| formula | space group | theory | remark | result | lab value |
|---|---|---|---|---|---|
| LuMo5 | P4/mmm | r2SCAN | - | lowest optical phonon at the zone centre (negative if imaginary) 66.61 cm⁻¹ | - |
| scandium carbide Sc3C2 | R-3c | PBEsol | without LO-TO splitting | top optical phonon 533 cm-1 | - |
| MgCdHg3Te5 | R3m | PBEsol | - | elastic constant C44 11.33 GPa; Poisson's ratio (Hill average) 0.352; longitudinal speed of sound in a polycrystal 2.947 km/s; transverse speed of sound in a polycrystal 1.408 km/s; elastic Debye temperature 145.2 K | - |
| Cu2Zn3 intermetallic | R-3m | rMS-RPBEl | - | density of states within about 0.2 eV of the Fermi level 0.209 states/eV per atom | - |
| ScCo2Pb | Fm-3m | HSE06 | - | calculated band gap 0.00 eV | - |
| β-HgS | - | WC | - | volume 25.1 Å³/atom | volume 25.05 Å³/atom (diffraction) |
| ordered SrS0.25Se0.75 | Cmmm | B3PW91 | - | calculated smallest direct gap 3.554 eV | - |
| AgAuIn2Te4 | Fmm2 | LDA | - | hole mass (harmonic mean over directions) 0.568 m_e | - |
| copper yttrium aluminum oxide Cu3YAl2O6 | C2/m | r2SCAN | doubtful: the cell and its end members may not have kept one structure | energy of mixing from CuAlO2 and CuYO2 in the R-3m structure 87.53 meV/atom | - |
| FeGa2 | Pmmm | PBEsol | - | bulk modulus 123 GPa | - |
| barium silver phosphide BaAgP | P-6m2 | PET-OMAD-S (machine-learned potential) | - | bulk modulus 52 GPa | - |
| ordered Ga0.8Al0.2Sb0.2As0.8 | R3m | GFN1-xTB (tight binding) | without LO-TO splitting | top optical phonon 321 cm-1 | - |